Calculated properties

Within PET-OMat-S (machine-learned potential), Mo5 Zr1 (#65) (remark: without LO-TO splitting) is found to have a highest Γ-point phonon frequency of 250 cm-1.
Within PBEsol, boric oxide-II (remark: without LO-TO splitting) is found to have a highest Γ-point phonon frequency of 1246 cm-1.
Within PBEsol, Al1 In1 Te2 (#122) (remark: without LO-TO splitting) is found to have a highest Γ-point phonon frequency of 326 cm-1.
orthoenstatite-type magnesium metagermanate ((001) in-plane biaxial strain of -2.25%, no out-of-plane cell relaxation) was studied in PET-OMAD-S (machine-learned potential) (remark: without LO-TO splitting), where its highest Γ-point phonon frequency equals 919 cm-1. As measured, unstrained MgGeO3 (Pbca) has a highest zone-centre phonon of 903 cm⁻¹ (powder, micro-Raman spectroscopy).